K3FeO2 (P41212): calculated and measured properties

Lattice constant c
- calculated, DFT-PBEsol: 14.3 Å
- experiment: 14.027 Å (X-ray powder diffraction)

Volume
- calculated, DFT-r2SCAN: 22.18 Å³/atom
- experiment: 21.39 Å³/atom (diffraction)

Lattice constant a
- calculated, DFT-PBEsol: 6.045 Å
- experiment: 6.042 Å (X-ray powder diffraction)
- experiment: 6.041 Å (diffraction)